First-principles data

RPBE predicts that CdNa2Ge2Se6 (space group Cc) (remark: it relaxed far from the starting structure) has an E_form of -0.60 eV per atom.
LDA gives alpha-phosphorus sesquisulfide (space group Pnma) an E_form of -0.12 eV per atom. Experimentally, it has a formation enthalpy of -224.6 kJ/mol (298 K).
rVV10 gives hexagonal indium(III) nitride an E_form of 0.04 eV per atom. Experimentally, it has a formation enthalpy of -0.104 eV/atom (298 K).
HSE06+D3 predicts that tungsten(VI) oxytetrachloride (space group I4) (remark: D3 may have made this false) has an E_form of -1.25 eV per atom. Experiment gives it a formation enthalpy of -671.11 kJ/mol (single crystal, 298.15 K, solution calorimetry).
BLYP gives CsCl-type AlIr an E_form of -0.96 eV per atom. In the lab, it shows a formation enthalpy of -185.5 kJ/mol (powder, direct synthesis calorimetry).
HSE06 gives celestine (strontium sulfate) an E_form of -2.32 eV per atom. In experiments on it, the formation enthalpy is -1453.1 kJ/mol (298 K).
vdW-DF2 gives hypodiboric acid (space group P2_1/c) an E_form of -1.44 eV per atom. When H4B2O4 (phase not stated) is measured, the formation enthalpy is -1410 kJ/mol (single crystal, 298.15 K, solution reaction calorimetry).
revPBE+D3 gives Rb2Cu2TiS4 (space group P42/mcm) an E_form of -1.04 eV per atom.
RPBE gives rhombohedral TiF3 (space group R-3c) an E_form of -3.25 eV per atom. In experiments on it, the formation enthalpy is -1435.5 kJ/mol (298.15 K).
PBEsol gives Bi4O9B2 (space group P2_1/c) an E_form of -1.71 eV per atom.
RPBE gives CsCl-type AuSc an E_form of -0.80 eV per atom. In the lab, it shows a formation enthalpy of -152 kJ/mol.
MS2 predicts that lutetium monosilicide (space group Cmcm) has an E_form of -0.75 eV per atom.